With N12, we obtain for cubic NbO in Pm-3m (uniaxially strained by +1% along [111]) (remark: without LO-TO splitting) a highest zone-center phonon frequency of 546 cm⁻¹.
Calculations on trigonal In4Ga2P5As in P3m1 with r²SCAN (remark: without LO-TO splitting) yield a highest zone-center phonon frequency of 366 cm⁻¹.
Calculations on monoclinic BiGaO3 in Cm (at 6 gigapascals) with GGA-PBEsol (remark: without LO-TO splitting) yield a highest zone-center phonon frequency of 658 cm⁻¹.
As measured, unstrained SiO2 (P42/mnm) has a highest zone-centre phonon of 966.2 cm⁻¹ (Raman). With GGA-PBEsol, we obtain for SiO2 in C2 (-2.4% biaxial strain in the (010) plane) (remark: without LO-TO splitting) a highest zone-center phonon frequency of 1199 cm⁻¹.